EAM (force field) predicts that FeCoNi [Imm2] (remark: without LO-TO splitting) has a maximum zone-center phonon frequency (no LO-TO splitting) of 265 cm-1.
PET-OMat-S (machine-learned potential) predicts that B4MoTa [P-6m2, No. 187] (remark: without LO-TO splitting) has a maximum zone-center phonon frequency (no LO-TO splitting) of 896 cm-1.
rigid-ion Morse (force field) predicts that MgNiO2 [R-3m, No. 166] (remark: without LO-TO splitting) has a maximum zone-center phonon frequency (no LO-TO splitting) of 706 cm-1.
When Si0.75Ge0.25 (diamond-type random alloy, Fd-3m) is measured, the highest zone-centre phonon is 502 cm⁻¹ (film, 300 K, Raman scattering). Tersoff (force field) gives GeSi3 [R3m] (-1% biaxial strain in the (0001) plane) (remark: without LO-TO splitting) a maximum zone-center phonon frequency (no LO-TO splitting) of 530 cm-1.
GFN1-xTB (tight binding) predicts that Ge3Si5 [Cmm2] (-1.6% uniaxial strain along [010]) (remark: without LO-TO splitting) has a maximum zone-center phonon frequency (no LO-TO splitting) of 435 cm-1.
SevenNet-l3i5 (machine-learned potential) gives Sc3Hf2N3O4 [Immm] (remark: without LO-TO splitting) a maximum zone-center phonon frequency (no LO-TO splitting) of 859 cm-1.
Measurements on Sn (beta-Sn, body-centred tetragonal, I41/amd) find a highest zone-centre phonon of 125.1 cm⁻¹ (300 K, Raman scattering). GFN1-xTB (tight binding) gives elemental tin [P6_3/mmc, No. 194] (remark: without LO-TO splitting) a maximum zone-center phonon frequency (no LO-TO splitting) of 221 cm-1.
PBEsol predicts that AsGaInP [P-4m2, No. 115] (-0.75% biaxial strain parallel to (001)) (remark: without LO-TO splitting) has a maximum zone-center phonon frequency (no LO-TO splitting) of 344 cm-1.
MACE-MPA-0 (machine-learned potential) gives Ca2O6SnTi [P4/mmm, No. 123] (remark: without LO-TO splitting) a maximum zone-center phonon frequency (no LO-TO splitting) of 792 cm-1.
PBE+D3(BJ) predicts that Sb2S3 [R-3m] (remark: without LO-TO splitting) has a maximum zone-center phonon frequency (no LO-TO splitting) of 289 cm-1.
As measured, CuGaO2 (rhombohedral delafossite, R-3m) has a highest zone-centre phonon of 729 cm⁻¹ (Raman spectroscopy). MACE-MPA-0 (machine-learned potential) predicts that copper(I) gallium oxide [P3m1, No. 156] (remark: without LO-TO splitting) has a maximum zone-center phonon frequency (no LO-TO splitting) of 556 cm-1.
LDA predicts that a sheet of Pt2STe (remark: without LO-TO splitting) has a maximum zone-center phonon frequency (no LO-TO splitting) of 280 cm-1.
BLYP+D3 gives BrCa2I3 [P3m1, No. 156] (remark: without LO-TO splitting) a maximum zone-center phonon frequency (no LO-TO splitting) of 226 cm-1.
EAM (force field) gives Fe5Co4Ni [Cmmm] (remark: without LO-TO splitting) a maximum zone-center phonon frequency (no LO-TO splitting) of 317 cm-1.
MACE-MPA-0 (machine-learned potential) gives NTiZr2 [P6_3/mmc, No. 194] (remark: without LO-TO splitting) a maximum zone-center phonon frequency (no LO-TO splitting) of 441 cm-1.
PET-OMat-S (machine-learned potential) predicts that δ′-niobium(III) nitride [P6_3/mmc, No. 194] (remark: without LO-TO splitting) has a maximum zone-center phonon frequency (no LO-TO splitting) of 643 cm-1.
Experimentally, Ge (P63/mmc) has a highest zone-centre phonon of 299 cm⁻¹ (4-layer polytype, powder, Raman). PBEsol predicts that 2H-germanium (remark: without LO-TO splitting) has a maximum zone-center phonon frequency (no LO-TO splitting) of 286 cm-1.
PBE predicts that BeCdSeTe [P3m1, No. 156] (remark: without LO-TO splitting) has a maximum zone-center phonon frequency (no LO-TO splitting) of 451 cm-1.
PBEsol gives Al4AsP2Sb [Cm, No. 8] (remark: without LO-TO splitting) a maximum zone-center phonon frequency (no LO-TO splitting) of 415 cm-1.
SevenNet-0 (machine-learned potential) gives CoFeNiPd [Pmmm, No. 47] (remark: without LO-TO splitting) a maximum zone-center phonon frequency (no LO-TO splitting) of 224 cm-1.
PET-OMat-S (machine-learned potential) predicts that Al3N2P [Imm2, No. 44] (remark: without LO-TO splitting) has a maximum zone-center phonon frequency (no LO-TO splitting) of 639 cm-1.
MACE-MPA-0 (machine-learned potential) predicts that HfNZr [Cmmm, No. 65] (remark: without LO-TO splitting) has a maximum zone-center phonon frequency (no LO-TO splitting) of 477 cm-1.
SevenNet-0 (machine-learned potential) predicts that HgTaO3 [Pm-3m] (remark: without LO-TO splitting) has a maximum zone-center phonon frequency (no LO-TO splitting) of 431 cm-1.
PET-OMat-S (machine-learned potential) predicts that barium monogermanide [Cmcm, No. 63] (remark: without LO-TO splitting) has a maximum zone-center phonon frequency (no LO-TO splitting) of 179 cm-1.
As measured, unstrained WSe2 (P63/mmc) has a highest zone-centre phonon of 310 cm⁻¹ (resonant Raman scattering). PBE+D3(BJ) predicts that 2H-tungsten(IV) selenide (+1.2% biaxial strain parallel to (0001)) (remark: without LO-TO splitting) has a maximum zone-center phonon frequency (no LO-TO splitting) of 302 cm-1.
MACE-MPA-0 (machine-learned potential) predicts that scandium orthoniobate [P-4m2, No. 115] (P = 4 GPa) (remark: without LO-TO splitting) has a maximum zone-center phonon frequency (no LO-TO splitting) of 633 cm-1.
PET-OMat-S (machine-learned potential) predicts that zinc-blende SiSn (uniaxial [111] strain of +2%) (remark: without LO-TO splitting) has a maximum zone-center phonon frequency (no LO-TO splitting) of 333 cm-1.
EAM (force field) predicts that MgAgCu [Imma] (remark: without LO-TO splitting) has a maximum zone-center phonon frequency (no LO-TO splitting) of 254 cm-1.
EAM (force field) gives Co3NiPt4 [Im-3m, No. 229] (remark: without LO-TO splitting) a maximum zone-center phonon frequency (no LO-TO splitting) of 252 cm-1.
MACE-MPA-0+D3(BJ) (machine-learned potential) gives BaSr2Ti3O9 [P-3m1] (remark: without LO-TO splitting) a maximum zone-center phonon frequency (no LO-TO splitting) of 796 cm-1.
AM05 predicts that an atomically thin sheet of BCGaO (remark: without LO-TO splitting) has a maximum zone-center phonon frequency (no LO-TO splitting) of 1003 cm-1.
PBEsol predicts that GaIn2Sb3 [Imm2, No. 44] (remark: without LO-TO splitting) has a maximum zone-center phonon frequency (no LO-TO splitting) of 205 cm-1.